Computed values

As measured, HfO2 (monoclinic, P21/c) has a smallest direct gap of 5.61 eV (powder, 300 K, diffuse reflectance). LDA predicts that cubic HfO2 (space group No. 225) has a calculated minimum vertical band gap of 3.727 eV.

Experiment gives PbSe0.5Te0.5 (alloy, Fm-3m) a band gap of 0.3 eV (300 K, optical gap). GGA-PBEsol predicts that Pb2SeTe (space group R-3m) has a calculated minimum vertical band gap of 0.634 eV.

LAK predicts that Zr3GeO8 (space group No. 115) has a calculated minimum vertical band gap of 1.752 eV.

GGA-PBE gives Pb4HgS4Se (space group No. 8) a calculated minimum vertical band gap of 1.121 eV.